Simulation summary

Cd$_{3}$Hg$_{3}$Se$_{5}$Te (P3m1, no. 156) was studied in MACE-MPA-0 (machine-learned potential), where its shear modulus (Hill average) equals 13.25 GPa, its Young's modulus (Hill average) equals 35.66 GPa, its elastic constant C11 equals 61.10 GPa, its elastic constant C12 equals 29.67 GPa, its elastic constant C13 equals 25.06 GPa and its elastic constant C33 equals 63.82 GPa.
Within HSE06, Ba$_{4}$Mo$_{2}$SO$_{7}$ (C2/m, no. 12) is found to have a density of states within about 0.4 eV of the Fermi level of 0.259 states/eV per atom.
IrWO$_{4}$ (I4$_{1}$md, no. 109) was studied in PBEsol, where its volume equals 11.0 Å³/atom.
Pb$_{5}$STe$_{2}$Se$_{2}$ (Imm2, no. 44) (uniaxially strained by +0.5% along [010]) was studied in HSE06, where its calculated smallest direct gap equals 0.797 eV.
15R-ZnS (uniaxially strained by +0.75% along [0001]) was studied in HSE06, where its mean transverse strain equals -0.091 %.
AgIn$_{2}$H$_{7}$ (R$\bar{3}$m, no. 166) was studied in SevenNet-0 (machine-learned potential), where its volume equals 10.3 Å³/atom.
Within LDA, Na$_{2}$LiCoH$_{6}$ (P$\bar{3}$m1, no. 164) is found to have a volume of 9.9 Å³/atom.
LiYbSe$_{2}$ (R$\bar{3}$m, no. 166) was studied in HSE06, where its elastic constant C13 equals 20.34 GPa, its elastic constant C33 equals 72.69 GPa, its elastic constant C44 equals 20.38 GPa, its Poisson's ratio (Hill average) equals 0.239, its longitudinal speed of sound in a polycrystal equals 3.655 km/s and its transverse speed of sound in a polycrystal equals 2.140 km/s.
Within LDA, CoPt5 (P4/mmm) (remark: doubtful: it includes the strain energy of another functional's geometry) is found to have a formation energy of -0.02 eV/atom.
Ba$_{2}$PtCuSb$_{2}$ (P$\bar{6}$m2, no. 187) was studied in TASK, where its density of states within about 0.2 eV of the Fermi level equals 0.373 states/eV per atom.
Within mTASK, CsOsF$_{6}$ (R$\bar{3}$m, no. 166) is found to have a net magnetic moment of 0.38 μB/atom.
Experimentally, unstrained VRh3 (Pm-3m) has a volume of 13.66 Å³/atom (diffraction). VRh3 (Pm-3m) (+0.8% biaxial strain in the (001) plane) was studied in PET-MAD-S 1.6 (machine-learned potential), where its volume equals 13.5 Å³/atom.
In the lab, C22H16N2 (P21/c) at ambient pressure shows a volume of 10.29 Å³/atom (120 K, diffraction). C22H16N2 (P21/c) (at 1 GPa) was studied in rVV10, where its volume equals 9.2 Å³/atom.
TaMoNiAl$_{9}$ (R3, no. 146) (under 20 GPa) was studied in PET-OMat-S (machine-learned potential), where its volume equals 13.5 Å³/atom.
W$_{2}$RhAl$_{3}$ (R$\bar{3}$m, no. 166) was studied in SevenNet-0 (machine-learned potential), where its elastic constant C44 equals 75.95 GPa, its Poisson's ratio (Hill average) equals 0.332, its longitudinal speed of sound in a polycrystal equals 5.395 km/s, its transverse speed of sound in a polycrystal equals 2.704 km/s and its elastic Debye temperature equals 369.8 K.
CuAuInSn$_{2}$ (P3m1, no. 156) was studied in PBEsol, where its formation energy equals -0.03 eV/atom.
Within r2SCAN, HfPtS3Te (P3m1) is found to have a hole mass (harmonic mean over directions) of 1.931 m_e.
L12 VPd$_{3}$ was studied in PBEsol (remark: doubtful), where its mean Fermi velocity equals 2.122 10⁵ m/s.
Within PBEsol, Na2ZnSiS4 (I-4) (at 2 GPa) is found to have a calculated smallest direct gap of 3.173 eV.
Sn$_{2}$GeSi (P$\bar{6}$m2, no. 187) was studied in PET-OMAD-S (machine-learned potential), where its elastic constant C44 equals 22.57 GPa, its Poisson's ratio (Hill average) equals 0.284, its Vickers hardness (empirical estimate) equals 4.025 GPa, its longitudinal speed of sound in a polycrystal equals 4.176 km/s, its transverse speed of sound in a polycrystal equals 2.292 km/s and its elastic Debye temperature equals 251.5 K.
Ca$_{2}$AgAuAs$_{2}$ (P$\bar{6}$m2, no. 187) was studied in SCAN, where its calculated band gap equals 0.00 eV.
Within LDA, HfZrTi$_{2}$O$_{8}$ (Pm, no. 6) (remark: doubtful: it includes the strain energy of another functional's geometry) is found to have a formation energy of -3.54 eV/atom.
NbSe2 (R3m) was studied in rev-vdW-DF2, where its density of states within about 0.2 eV of the Fermi level equals 0.715 states/eV per atom.
In the lab, C32H22CuN8O4S4 (P1) shows a volume of 11.68 Å³/atom (293 K, diffraction). Within PET-OMat-S+D3(BJ) (machine-learned potential), C$_{32}$H$_{22}$CuN$_{8}$O$_{4}$S$_{4}$ (P1, no. 1) is found to have a volume of 11.1 Å³/atom.